DFT results

| compound | symmetry | case | theory | remark | result | experimental value |
|---|---|---|---|---|---|---|
| Sr2Ca2Mg2AsP3 | Cm | +1.5% shear strain between [001] and [010] | DD-r2SCANH | - | theoretical direct gap Eg,dir 2.397 eV | - |
| Zn₃V | Pm-3m | - | LDA (VWN) | - | N(E) within ~0.2 eV of EF 0.488 states/eV per atom; average band velocity magnitude at EF 3.677 10⁵ m/s | - |
| Zn₅MgS₄Se₂ | P3m1 | (0001) biaxial strain, ε = -2% | PBEsol | - | theoretical band gap 1.55 eV | - |
| InTi₂C | P6₃/mmc | - | MACE-MPA-0 (machine-learned potential) | - | heat of formation -0.71 eV atom⁻¹ | - |
| CsCl-type RuV | - | - | LAK | - | N(E) within ~0.2 eV of EF 1.546 states/eV per atom; average band velocity magnitude at EF 3.130 10⁵ m/s | - |
| In2TeSe | P4mm | - | PBEsol | without LO-TO splitting | top zone-centre optical mode 130 cm⁻¹ | - |
| AlZr₄SiN₂ | P-6m2 | - | PET-MAD-S 1.6 (machine-learned potential) | - | heat of formation -1.24 eV atom⁻¹ | - |
| PdCoNb | Imm2 | - | PBEsol | - | polycrystalline transverse sound velocity 2.364 km s⁻¹; θD from the mean sound velocity 328.6 K | - |
| In2GaAl2As5 | R3m | on the lattice of In2GaAl2P5 | HISS | - | theoretical band gap 1.72 eV | - |
| TiCsO₆Br | P312 | same cell size and shape as CsTiO₆I | r2SCAN+D3(BJ) | - | static dielectric constant κ 12.1 | - |
| InScN₂ | P4/nmm | (001) biaxial strain, ε = +0.75% | PBEsol | - | strain energy 1.267 meV atom⁻¹; average in-plane stress (σxx + σyy)/2 (tensile > 0) 2.463 GPa | - |
| GeInF₅ | C2/c | same cell size and shape as GeBiF₅ | r²SCAN | - | mean nearest-neighbour distance 2.004 Å; average distance from the In site to its 6 nearest neighbors 2.140 Å | - |
| Ti₃S₅Se | R3 | same cell size and shape as Hf₃S₅Se | BEEF-vdW | - | theoretical direct gap Eg,dir 0.551 eV | - |
| MgInAlO4 | Imma | - | r2SCAN+D3(BJ)-ATM | - | cell volume per atom 11.1 A^3/atom | - |
| Mo₃Nb | Fm-3m | - | PBEsol | - | lowest zone-centre optic mode frequency (negative when imaginary) 218.2 cm⁻¹ | - |
| InCs₂Cl₅ | I4mm | - | HSE06 | doubtful | orientationally averaged effective hole mass (harmonic average) 2.285 mₑ | - |
| HgPb₃S₂Te₂ | P3m1 | - | HSE06 | - | heat of formation -0.32 eV atom⁻¹ | - |
| Ta2Nb2As5P3 | P1 | - | r²SCAN | - | highest phonon frequency at q = 0 for the cell used in the calculation 359.9 cm⁻¹; mixing enthalpy with respect to Cm TaNbAs₄ and Cm TaNbP₄ 20.38 meV atom⁻¹ | - |
| CuPdBa₂P₂ | P-6m2 | - | r2SCAN-L | - | heat of formation -0.95 eV atom⁻¹ | - |
| CuTi₃ | Pm-3n | same cell size and shape as Ti₃Au | r²SCAN | - | N(E) within ~0.2 eV of EF 1.198 states/eV per atom | - |
| Zn₃CdCaSe₅ | Imm2 | - | MACE-MPA-0 (machine-learned potential) | - | cell volume per atom 27.2 A^3/atom | - |
| barium metatantalate | P-31m | (11-20) biaxial strain, ε = +3% | HISS | - | theoretical direct gap Eg,dir 6.924 eV | unstrained BaTa2O6 (tetragonal, P4/mbm): band gap = 3.8 eV |
| Cd2Sn2As2BiSb | C2 | at 2 GPa | rev-vdW-DF2 | - | theoretical band gap 0.00 eV | - |
| CsCl-type RuTi | - | uniaxial strain ε = -4.5% along [111] | r²SCAN | - | lattice parameter a 3.053 Å; density 8.712 g/cc; mean nearest-neighbour distance 2.536 Å; shortest center-to-vertex distance in the Ti coordination polyhedron 2.536 Å; longest Ti–neighbour distance in the first coordination sphere 2.679 Å; mean strain normal to the load axis 1.533 % | unstrained RuTi (Pm-3m): a = 3.06 Å |
| TiZr₂NbN₂ | Amm2 | - | LDA | - | N(E) within ~0.2 eV of EF 0.480 states/eV per atom | - |
| Cu₂TlCsCl₄ | I222 | - | PBEsol | - | orientationally averaged electronic relative permittivity εr,∞ 3.536; polarization-averaged long-wavelength refractive index 1.880 | - |
| InCoFeTi | F-43m | - | LDA | - | lowest zone-centre optic mode frequency (negative when imaginary) 234.8 cm⁻¹ | - |
| Ga₂Cu₄Pt₅Ni | C2/m | - | HSE06 | - | N(E) within ~0.4 eV of EF 0.276 states/eV per atom; mixing enthalpy with respect to Cmmm Ni₃Cu₂Ga and Cmmm Pt₃Cu₂Ga -7.349 meV atom⁻¹ | - |
| AlGa₂N₃ | I-4m2 | - | HSE06 | - | theoretical direct gap Eg,dir 3.758 eV | AlGa2N3 (alloy, P63mc): band gap = 4.09 eV (film, photoluminescence peak) |
| Ga₂PtRu | P4/mmm | - | PBEsol | - | elastic stiffness constant C33 269.1 GPa; elastic stiffness constant C44 74.63 GPa; νH 0.351; longitudinal sound velocity vl (polycrystalline) 4.882 km s⁻¹; polycrystalline transverse sound velocity 2.338 km s⁻¹; θD from the mean sound velocity 325.5 K | - |
| B2 YCd | Pm-3m | - | HSE06 | - | N(E) within ~0.2 eV of EF 0.677 states/eV per atom; average band velocity magnitude at EF 5.474 10⁵ m/s | - |
| La₃AsO₆ | R-3 | - | SCAN+rVV10 | - | orientationally averaged effective hole mass (harmonic average) 2.552 mₑ | - |